DFT results

compound & space group & case & functional & remark & result & observed \\
\hline
YVN2 & R-3m & on the lattice of YTaN2 & optB88-vdW & - & N(E) within ~0.2 eV of E$_F$ 0.598 states/eV per atom; mean Fermi speed 2.487 10⁵ m/s & - \\
Hf2TaC2 & R-3m & - & DFT-PBEsol & - & mean atomic volume 13.8 A^3/atom & - \\
La$_2$InCu & #225 & constrained to the La$_2$AgCu lattice & hybrid DFT (HSE06) & - & theoretical electronic band gap 0.00 eV & - \\
BeCu$_2$Br$_4$ & #121 & - & DFT (LDA) & doubtful: it includes the strain energy of another functional's geometry & ΔE$_f$ -0.80 eV atom⁻¹ & - \\
LiSO$_3$F (lithium fluorosulfonate) & #12 & under biaxial strain of +0.75% in the (001) plane & DD-RSH-CAM & - & theoretical electronic band gap 12.05 eV & - \\
Ag$_2$InBSe$_4$ & #82 & - & r2SCAN+rVV10 & doubtful: it includes the strain energy of another functional's geometry & ΔE$_f$ -0.31 eV atom⁻¹ & - \\
Li$_2$CrInO$_4$ & #12 & - & optB86b-vdW+U & - & net magnetic moment μ 0.00 μ_B/atom & - \\
ScTi$_5$ & #189 & - & PET-OMAD-S (machine-learned potential) & without LO-TO splitting & highest phonon wavenumber at q = 0 (without LO–TO splitting) 262 cm⁻¹ & - \\
Mg2CdZnS4 & I-42m & - & DFT-PBEsol & - & electron effective mass 0.20 m_e & - \\
Zr$_3$CuZn$_2$ & #123 & - & hybrid DFT (HSE06) & - & mean atomic volume 18.2 A^3/atom & - \\
ordered GeS$_{0.2}$Se$_{0.6}$Te$_{0.2}$ & #160 & under biaxial strain of +0.5% in the (0001) plane & PET-OMAD-S (machine-learned potential) & - & min. optical phonon freq. at Γ (imag. as negative) 42.24 cm⁻¹ & - \\
TaW$_3$Rh$_2$ & #65 & - & PET-OMat-S (machine-learned potential) & - & bulk modulus B 263 GPa & - \\
Li$_2$SiS$_3$ & #36 & at 6 GPa & hybrid DFT (HSE06) & - & theoretical electronic band gap 4.16 eV & - \\
Nb3Te4 & P63/m & - & DFT (r2SCAN) & - & mean atomic volume 26.5 A^3/atom & volume 25.69 Å³/atom (diffraction) \\
SnPtS2Se2 & C2/m & - & HSE06+D3(BJ) & - & mean atomic volume 21.7 A^3/atom & - \\
ZnBe4Se2Te3 & I-4m2 & - & DFT-PBEsol & - & theoretical electronic band gap 1.48 eV & - \\
BaCuZnGa$_2$ & #119 & - & rMS-RPBEl & - & theoretical electronic band gap 0.00 eV & - \\
Zr$_3$Si$_4$C$_7$ & #160 & - & SevenNet-0 (machine-learned potential) & - & isotropic shear modulus μ (Hill approximation) 59.02 GPa; Hill-averaged Young's modulus 160.2 GPa; single-crystal elastic constant C11 299.5 GPa; single-crystal elastic constant C12 134.7 GPa; single-crystal elastic constant C13 118.8 GPa; single-crystal elastic constant C33 343.8 GPa & - \\
BeHgS$_2$ & #26 & - & AM05 & - & theoretical direct band gap 1.211 eV & - \\
Hf$_2$SnPtS$_8$ & #156 & - & DFT (LDA) & doubtful: it includes the strain energy of another functional's geometry & ΔE$_f$ -1.15 eV atom⁻¹ & - \\
stannite-type Cu$_2$HgSiTe$_4$ & - & - & DFT-PBEsol & - & ΔE$_f$ -0.09 eV atom⁻¹ & - \\
K2PbSb2 & Ibam & - & DFT (r2SCAN) & - & mean atomic volume 42.0 A^3/atom & - \\
zinc blende cadmium telluride & #216 & shear strain of +2.25% between the [001] and [110] directions & r2SCANh & - & theoretical direct band gap 1.580 eV & unstrained CdTe (zincblende, F-43m): band gap 1.43 eV (298 K) \\
Zr6N & P-31m & - & DFT-PBEsol & - & single-crystal elastic constant C33 192.6 GPa; single-crystal elastic constant C44 43.85 GPa; ν$_{VRH}$ 0.309; v$_L$ (polycrystal) 5.223 km s⁻¹; speed of sound (shear waves, polycrystal) 2.747 km s⁻¹; Debye temperature from elastic constants 337.4 K & - \\